PBEsol predicts that a neutral vacancy on the Ge sublattice (site 2 of 7) in Ge$_{13}$C in I$\bar{4}$m2, tetragonal (28-atom supercell, C-rich conditions) has a formation energy of 2.28 eV.
PBEsol predicts that a neutral vacancy on the Au sublattice (next to 3 Ag and 9 Au) in Au$_5$Ag$_2$ in P$\bar{1}$, triclinic (28-atom supercell, Ag-rich conditions) has a formation energy of 0.76 eV.
GAM gives an Al atom occupying an In lattice site (site 1 of 2) in Ag$_2$In in P$\bar{6}$2m, hexagonal (sublattice concentration 1/9) (remark: doubtful: the k-mesh, or the interpolation on it, may be too coarse) a density of states N(E) averaged over approximately E$_F$ ± 0.4 eV of 0.292 states/eV per atom.
r2SCAN predicts that the (11-20) surface of MgTi2C in R3m (9.2 Å film) has a work function Φ of 3.32 eV.
optB86b-vdW predicts that a sheet of WMoSSe3 in P21/m (2 layers) has an E$_{vac}$ − E$_{CBM}$ of 3.84 eV.
MACE-MPA-0 (machine-learned potential) gives a (10$\bar{1}$0)-oriented Ru$_3$Co surface in P6$_3$/mmc, hexagonal (slab thickness = 9.1 Å) a surface energy γ of 2.59 J/m^2.
rVV10 gives a neutral vacancy on the Cl sublattice in Li$_2$HOCl in P4mm, tetragonal (cell size N$_{atoms}$ = 40) a total spin magnetic moment of the cell of 1 μB and a max. atomic spin moment m$_s$ of 0.018 μB.
LDA gives RbMnP in P4/nmm, tetragonal a density of states N(E) averaged over approximately E$_F$ ± 0.2 eV of 0.817 states/eV per atom, a spin polarization near E$_F$ of -50.86 % and a max. atomic spin moment m$_s$ of 1.701 μB. Experimentally, RbMnP (P4/nmm) has an ordered moment of 3.87 μB (powder, for Mn, 12.5 K, neutron diffraction).